Simulation summary

compound & symmetry & theory & bulk modulus [GPa] & experiment \\
\hline
oP10-CrB$_{4}$ & - & MACE-MPA-0 (machine-learned potential) & 328 & bulk modulus 230 GPa (powder, high-pressure X-ray diffraction) \\
Au$_{3}$In$_{4}$Sb$_{2}$ & #71 & GGA-PBEsol & 76 & - \\
VCr$_{2}$Mn$_{3}$ & #123 & PET-OMat-S (machine-learned potential) & 197 & - \\
W$_{2}$Mo$_{4}$C$_{5}$Si & #156 & GGA-PBEsol & 343 & - \\
Ta3Mn3Co3Al2Ga & Imm2 & MACE-MPA-0 (machine-learned potential) & 212 & - \\
W3Se5S & Cm & rev-vdW-DF2 & 51 & - \\
Al$_{2}$Se$_{3}$ & #36 & HSE06+D3(BJ) & 46 & - \\
NbV$_{2}$S$_{6}$ & #8 & r²SCAN+D3(BJ) & 49 & - \\
Pt$_{5}$In$_{2}$Ga & #55 & GGA-PBEsol & 195 & - \\
ScZrRuCo & #99 & MACE-MPA-0 (machine-learned potential) & 141 & - \\
ordered In$_{0.2}$Ga$_{0.8}$P & #160 & MACE-MPA-0+D3(BJ) (machine-learned potential) & 80 & - \\
CaTiIrGa & F-43m & GGA-PBEsol & 134 & - \\
Hf$_{2}$PtSe$_{4}$S$_{2}$ & #8 & rev-vdW-DF2 & 35 & - \\
Co$_{4}$Pd & #166 & GGA-PBEsol & 227 & - \\
Y3Au5 & P-62m & r2SCAN meta-GGA & 100 & - \\
ST12 Ge & - & GFN1-xTB (tight binding) & 59 & bulk modulus 76 GPa (Ge-III, st12, pressure derivative fixed at 5, compression) \\